We ran MS2 on 1T-TaSe2 (with the lattice vectors of HfSe2) and found that its electronic density of states near the Fermi level (within about 0.2 eV) is 0.737 states/eV per atom and its avg. Fermi velocity vF is 3.933 10⁵ m/s.
We ran PET-OMAD-S (machine-learned potential) on cubic Rb3Bi and found that its cell volume per atom is 44 Å³/atom.
When Cu2ZnSnSe4 [Aem2] is calculated with LDA, the ΔHf is -0.3 eV per atom. In experiments on Cu2ZnSnSe4 (I-4), the formation enthalpy is -391.91 kJ/mol, or -0.50773 eV/atom (298 K, calorimetry from elements).
When InAlPAs [Pmm2, #25] is calculated with GW (G0W0@PBEsol), the computed E_gap is 1.7 eV.
When GeSi2C2 [R3m, #160] is calculated with LDA, the electronic density of states near the Fermi level (within about 0.2 eV) is 0.194 states/eV per atom.
When HfTiC2 [Pmmn] is calculated with PBE, the cell volume per atom is 11 Å³/atom.
We ran PBE+D3(BJ) on TaMo3Se8 [Imm2, #44] ((010) plane strained biaxially by +1%, remaining dimensions unchanged) and found that its elastic strain energy is 2.496 meV atom⁻¹ and its average of the two in-plane principal stresses (tension taken as positive) is 2.103 GPa.
When 4H-SiC (ε_biax = -1% in the (0001) plane) is calculated with PBE, the softest optical mode frequency at q = 0 (negative if unstable) is 190.7 cm⁻¹ and the average ε∞ is 7.087. Experimentally, unstrained SiC (4-layer polytype, P63mc) has an electronic permittivity of 6.78 (along c, fit to measured refractive indices).
We ran GFN1-xTB (tight binding) on HfTi6N7 [C2/m, #12] (-1.6% strain applied along the [001] axis) and found that its cell volume per atom is 9 Å³/atom.
We ran PBE on Mg3SeTe2 [P3m1, #156] and found that its directionally averaged hole effective mass (harmonic mean) is 0.453 mₑ, its Voigt–Reuss–Hill shear modulus is 13.50 GPa, its VRH Young's modulus is 36.10 GPa, its elastic tensor component C11 is 58.36 GPa and its elastic tensor component C12 is 27.33 GPa.
We ran PBE on LiZn3B [P6/mmm, #191] (remark: doubtful) and found that its electronic density of states near the Fermi level (within about 0.2 eV) is 0.243 states/eV per atom.
When SrAgMnAs2 [I-4m2, #119] (with the lattice vectors of SrCuMnAs2) is calculated with LAK, the total magnetic moment per atom is 0.8 μ_B/atom.
When CdZn3S3Se [R3m] is calculated with PBEsol, the lattice constant a is 7.854 angstrom, the lattice parameter c is 9.572 angstrom, the D_calc is 4.712 g/cm3, the average nearest-neighbor distance is 2.371 angstrom, the minimum distance from Cd to its nearest neighbors is 2.502 angstrom and the longest Cd bond length in the first coordination shell is 2.573 angstrom.
When Sc3In2Al3N8 [Cm] is calculated with r2SCAN (remark: doubtful), the effective mass of electrons is 1.33 mₑ.
We ran rev-vdW-DF2 on RuNi3CuAl5 [P4mm] (+2.4% shear strain between [100] and [001]) and found that its electronic density of states near the Fermi level (within about 0.2 eV) is 0.328 states/eV per atom, its elastic strain energy is 2.216 meV atom⁻¹ and its shear stress τ is 2.416 GPa.
When HfTaC2 [Cm, #8] is calculated with PBE, the electronic density of states near the Fermi level (within about 0.4 eV) is 0.261 states/eV per atom.
We ran PBE on PdAu [R-3m] (+2.4% biaxial strain in the (0001) plane, other dimensions held) (remark: without LO-TO splitting) and found that its top zone-centre optical mode is 170 cm⁻¹.
We ran optB88-vdW on NbSn3S8 [Cmmm, #65] (under 1.5 GPa) and found that its electronic density of states near the Fermi level (within about 0.4 eV) is 0.467 states/eV per atom.
We ran PBE on Y2GeSiO7 [Cm] (+1% biaxial strain in the (010) plane) and found that its cell volume per atom is 14 Å³/atom.
When 4H-Ge (ε_biax = +3% in the (0001) plane) is calculated with LDA, the elastic strain energy is 19.69 meV atom⁻¹ and the average of the two in-plane principal stresses (tension taken as positive) is 4.578 GPa.
When SnO2 [Imma] is calculated with PBE+D3 (remark: doubtful: it includes the strain energy of another functional's geometry), the ΔHf is -1.3 eV per atom. In experiments on SnO2 (P42/mnm), the formation enthalpy is -138.2 kcal/mol.
When w-BN [P63mc] is calculated with r2SCAN, the cell volume per atom is 6 Å³/atom. In experiments on BN (F-43m), the volume is 5.91 Å³/atom (diffraction).
When LiSrIn3P4 [P-43m, #215] is calculated with MACE-MPA-0 (machine-learned potential), the Voigt–Reuss–Hill shear modulus is 13.90 GPa, the VRH Young's modulus is 38.37 GPa, the elastic tensor component C11 is 69.08 GPa, the elastic tensor component C12 is 45.64 GPa, the elastic tensor component C44 is 15.58 GPa and the Hill-averaged Poisson ratio is 0.380.
When RbLaAu4O8 [I-4, #82] is calculated with HSE06@PBE, the computed E_gap is 3.1 eV.